First-principles data

Compound, Symmetry, Case, Method, Remark, Result, lab value
CdCaPH(11-20) slab, P6_3mc, 6.3-Å-thick slab, r2SCAN+D3(BJ)-ATM, -, electron affinity χ 3.0 eV, -
Cu2LiKCl4, I222, -, MACE-MPA-0+D3(BJ) (machine-learned potential), -, heat of formation -1.3 eV atom⁻¹, -
AuZr2Ge2(100) slab, P4/mbm, 13.6-Å-thick slab, rev-vdW-DF2, doubtful: it includes the strain energy of another functional's geometry, γ_surf 1.7 J m⁻², -
ZrIn2Se3, P2_1/m, "As atom occupying a Se lattice site (AsSe) (3-fold site), 1 of 12 replaced", r2SCAN+rVV10, -, substitutional energy 1.3 eV, -
Mn3Si (trimanganese silicide), Fm-3m, -, DFT (LDA), -, electronic density of states near the Fermi level (within about 0.4 eV) 1.088 states/eV per atom; near-EF spin polarization 48.81 %; largest single-site spin moment (m_max) 1.955 μB, "ordered moment 1.72 μB (single crystal, for Mn, single-crystal neutron diffraction)"
Pd4SrBa3Te4, C2, -, DFT-HSE06, -, theoretical energy gap 1.0 eV, -
TaCrF6, P4/mmm, -, DFT-r2SCAN, -, electronic density of states near the Fermi level (within about 0.4 eV) 0.359 states/eV per atom; near-EF spin polarization -21.34 %; largest single-site spin moment (m_max) 3.317 μB, -
CuTiHf(110) slab, P4/nmm, 4.3-Å-thick slab, DFT-r2SCAN, -, vacuum work function 4.1 eV, -